{"compound": "Ba₂O₃", "space_group": "P4/mmm", "method": "evGW0", "calculated Eg [eV]": 3.22}
{"compound": "KAcPoTe", "space_group": "P-6m2", "method": "PBEsol, fully quasi-harmonic", "direction-averaged CLTE (PBEsol, full QHA, T = 300 K) [ppm/°C]": 22.0}
{"compound": "cubic double perovskite AlO₆Sr₂Ta", "method": "the Bethe-Salpeter equation (on r2SCAN's bands)", "S1 exciton binding energy (BSE) [eV]": 0.893, "energy of the lowest singlet exciton relative to the lowest triplet [meV]": 220.0}
{"compound": "F₈FeRu", "space_group": "C2/m", "method": "r2SCAN+U", "largest site-resolved magnetic moment [μB]": 4.08, "magnetization [T]": 0.00, "energy of the lowest non-ferromagnetic order relative to the ferromagnetic state [meV per magnetic atom]": -49}
{"compound": "cubic perovskite F₃HgRb", "method": "r2SCAN meta-GGA", "bulk modulus K [GPa]": 60}
{"compound": "AgBS₂", "space_group": "I4̄2d", "method": "PBEsol, Reuss's bound at 300 K", "Reuss-averaged bulk modulus at room temperature (PBEsol) [GPa]": 99}
{"compound": "BP₂W₅", "space_group": "I4/mcm", "method": "r2SCAN meta-GGA", "volume [Å^3/atom]": 13.3}
{"compound": "ScRu2Pd2Al3", "space_group": "P-4m2", "method": "r2SCAN meta-GGA", "formation energy from the elements [eV atom⁻¹]": -0.86}
{"compound": "Cs₂O₅Os", "space_group": "P6₃/mmc", "method": "r2SCAN meta-GGA", "total magnetic moment per atom [μB/atom]": 0.00}
{"compound": "Mn₃O₅", "space_group": "Cmcm", "method": "r2SCAN+U", "largest site-resolved magnetic moment [μB]": 3.28, "magnetization [T]": 1.45, "absolute spin polarisation at the Fermi level [%]": 100, "energy of the lowest non-ferromagnetic order relative to the ferromagnetic state [meV per magnetic atom]": 36.4}
{"compound": "Mg3Ta6O11", "space_group": "P-3m1", "system": "no spin", "method": "r2SCAN meta-GGA", "ρ_calc [g/cc]": 9.85, "crystal binding energy relative to isolated atoms [eV atom⁻¹]": 6.83}
{"compound": "CoNSr", "space_group": "Cmcm", "method": "r2SCAN meta-GGA", "formation energy from the elements [eV atom⁻¹]": -0.57}
{"compound": "Co3F8", "space_group": "Cmmm", "method": "DFT (HSE06)", "bandgap of the HSE06 calculation used as input to G0W0 [eV]": 2.06}
{"compound": "BiCaK", "space_group": "P4/nmm", "system": "temperature: 300", "method": "DFT (PBEsol)", "lattice thermal conductivity along the most conductive direction at room temperature from the Boltzmann transport equation with PBEsol [W m-1 K-1]": 1.20, "phonon thermal conductivity κph in the direction where it is lowest, from the Boltzmann equation with the PBEsol functional at room temperature [W m-1 K-1]": 0.64, "lattice thermal conductivity anisotropy κ_max/κ_min at room temperature (PBEsol, BTE)": 1.88, "average lattice thermal conductivity of the isotopically pure crystal at room temperature (BTE, PBEsol) [W m-1 K-1]": 1.03, "mean relative phonon linewidth at room temperature (BTE, PBEsol) [%]": 5.5, "PBEsol BTE phonon MFP at 50% thermal conductivity accumulation at room temperature [nm]": 10.7}
{"compound": "Li₁₁N₄", "space_group": "Pm", "method": "r2SCAN meta-GGA", "ρ_calc [g/cc]": 1.65, "crystal binding energy relative to isolated atoms [eV atom⁻¹]": 2.81, "N(EF) [per eV per atom]": 0.224}
{"compound": "FeNRb", "space_group": "P4/nmm", "method": "r2SCAN+rVV10", "total magnetic moment per atom [μB/atom]": 0.00}
{"compound": "Ni4MnO5", "space_group": "I4/m", "method": "r2SCAN+U", "ρ_calc [g/cc]": 6.47, "formation energy with respect to competing phases [meV per atom]": 12}
{"compound": "H₇Mg₂Mn", "space_group": "Imm2", "method": "r2SCAN meta-GGA", "ρ_calc [g/cc]": 2.55, "formation energy with respect to competing phases [meV per atom]": 38, "crystal binding energy relative to isolated atoms [eV atom⁻¹]": 2.48}
{"compound": "GaO₄P", "space_group": "C2", "system": "gap: HSE06, wavelength: 589, thickness: 500", "method": "r2SCAN meta-GGA", "calculated Kane energy EP of the lowest direct interband transition [eV]": 0.01}
{"compound": "F₆PtYb", "space_group": "R3̄", "method": "r2SCAN meta-GGA", "formation energy from the elements [eV atom⁻¹]": -2.66}
{"compound": "In₂MgS₄", "space_group": "P3m1", "method": "r2SCAN meta-GGA", "volume [Å^3/atom]": 24.3, "lab value": "In2MgS4 (Fd-3m): volume = 21.80 Å³/atom (diffraction)"}
{"compound": "Co2AsO6", "space_group": "C2/m", "method": "r2SCAN meta-GGA", "total magnetic moment per atom [μB/atom]": 0.11}
{"compound": "PdSi₃Y₂", "space_group": "P6/mmm", "method": "r2SCAN meta-GGA", "formation energy from the elements [eV atom⁻¹]": -0.96}
{"compound": "KLaTe₂", "space_group": "R3̄m", "method": "r2SCAN meta-GGA", "ρ_calc [g/cc]": 4.58, "formation energy with respect to competing phases [meV per atom]": -128, "crystal binding energy relative to isolated atoms [eV atom⁻¹]": 4.10}
{"compound": "HfI₆K₂", "space_group": "Fm3̄m", "method": "HSE06 hybrid DFT", "calculated minimum direct band gap [eV]": 2.91}
{"compound": "MnO", "space_group": "P6₃/mmc", "system": "transition: Néel", "method": "r2SCAN+U fit to orders", "θCW (fit to energies of magnetic configurations) [K]": -484, "spin-wave bandwidth from exchange constants fitted to magnetic orderings [meV]": 33, "magnon velocity from energy mapping [km/s]": 12.4, "lab value": "MnO (fcc, Fm-3m): Curie-Weiss temperature = -610 K"}
{"compound": "BaCrS2", "space_group": "P4/nmm", "method": "HSE06 hybrid DFT", "calculated Eg [eV]": 1.10}
{"compound": "Cs2SrMgH6", "space_group": "Fm-3m", "method": "HSE06 hybrid DFT", "calculated minimum direct band gap [eV]": 4.40}
{"compound": "Cl₉CsZr₂", "space_group": "P6̄m2", "method": "DFT (PBE)", "formation energy from the elements [eV atom⁻¹]": -1.94}
{"compound": "Cs₂HgSn", "space_group": "P3₁21", "method": "r2SCAN meta-GGA", "ρ_calc [g/cc]": 4.67, "crystal binding energy relative to isolated atoms [eV atom⁻¹]": 1.56}
{"compound": "NaNbSe₂", "space_group": "R3m", "method": "r2SCAN meta-GGA", "volume [Å^3/atom]": 20.4, "lab value": "NaNbSe2 (P63/mmc): volume = 20.10 Å³/atom (diffraction)"}
{"compound": "Cl₅LiV₂", "space_group": "C222₁", "method": "r2SCAN+U+rVV10", "total magnetic moment per atom [μB/atom]": 0.00}